Simulation summary

Within PET-OMat-S (machine-learned potential), Zn6PrLaSi4 (P6/mmm) is found to have a volume of 18.4 Å³/atom.
Within rigid-ion Morse (force field), α-PbO2-type SnO2 is found to have a volume of 11.8 Å³/atom. When SnO2 (P42/mnm) is measured, the volume is 11.91 Å³/atom (diffraction).
Mo3Ti3Hf2N8 (Pm) was studied in SevenNet-l3i5 (machine-learned potential), where its volume equals 10.8 Å³/atom.
Within PET-OMat-S (machine-learned potential), Fe5CoSe6 (P-3m1) is found to have a volume of 16.4 Å³/atom.
Within DFT (PBE), AlGaO3 (Cm) is found to have a volume of 10.4 Å³/atom.
Mg4TeSeS2 (Cm) was studied in revPBE, where its volume equals 27.6 Å³/atom.
Within PET-OMat-S+D3(BJ) (machine-learned potential), W3MoS4Se4 (Pmm2) is found to have a volume of 18.7 Å³/atom.
Within rigid-ion Morse (force field), MgGeO3 (R32) (+0.8% biaxial strain parallel to (11-20)) is found to have a volume of 9.9 Å³/atom. In the lab, unstrained MgGeO3 (C2/c) shows a volume of 10.88 Å³/atom (293 K, diffraction).
ordered Sn0.5Si0.5O2 (Pmn21) (-0.5% biaxial strain parallel to (001)) was studied in DFT (PBE), where its volume equals 10.2 Å³/atom.
Within LAK, ZrMoN2 (P63/mmc) is found to have a volume of 11.3 Å³/atom.
Within PBEsol+U, SrTiO3 (P4mm) (remark: doubtful) is found to have a volume of 11.9 Å³/atom. As measured, SrTiO3 (Pm-3m) has a volume of 11.91 Å³/atom (diffraction).
Within PET-OMat-S+D3(BJ) (machine-learned potential), ordered Y3Sc0.5Ga0.5N4 (C2/m) (+1% uniaxial deformation along [001]) is found to have a volume of 13.5 Å³/atom.
Within DFT (PBEsol), In2B2AlP5 (Cm) is found to have a volume of 17.9 Å³/atom.
beta-AlLi (+0.75% biaxial strain parallel to (001)) was studied in SevenNet-l3i5 (machine-learned potential), where its volume equals 16.1 Å³/atom.
Co3Mn2S2 (R-3m) (-4.5% biaxial strain in the (0001) plane) was studied in PET-OMat-S (machine-learned potential), where its volume equals 13.1 Å³/atom.
Rh6ScC2Se2 (Pm) (+3% biaxial strain parallel to (010)) was studied in DFT (PBEsol), where its volume equals 14.3 Å³/atom.
ordered Mg0.5Cd0.5Sc2Al (R-3m) (-2% biaxial strain parallel to (10-10)) was studied in PET-OMat-S (machine-learned potential), where its volume equals 20.3 Å³/atom.
Within SevenNet-0 (machine-learned potential), matlockite-type SrFCl (P4/nmm) is found to have a volume of 20.4 Å³/atom. When it is measured, the volume is 19.74 Å³/atom (diffraction).
AlGa2Sc3N6 (P3m1) (+3% biaxial strain parallel to (0001)) was studied in DFT (PBE), where its volume equals 13.3 Å³/atom.
TiCu2MgTe4 (I-4) was studied in PET-MAD-S 1.6 (machine-learned potential), where its volume equals 28.7 Å³/atom.
Within DFT (r2SCAN), GaAuRb2Cl6 (Fm-3m) is found to have a volume of 26.2 Å³/atom.
FeAuC2O6 (R-3) was studied in DFT (LDA) (remark: not the ground state), where its volume equals 10.1 Å³/atom.
ordered Ge0.125Si0.875 (P-43m) was studied in TPSS, where its volume equals 20.6 Å³/atom.
TiS2 (P-3m1) (+1.5% biaxial strain parallel to (0001)) was studied in PBE+D3(BJ), where its volume equals 18.4 Å³/atom. In the lab, unstrained TiS2 (P-3m1) shows a volume of 19.14 Å³/atom (diffraction).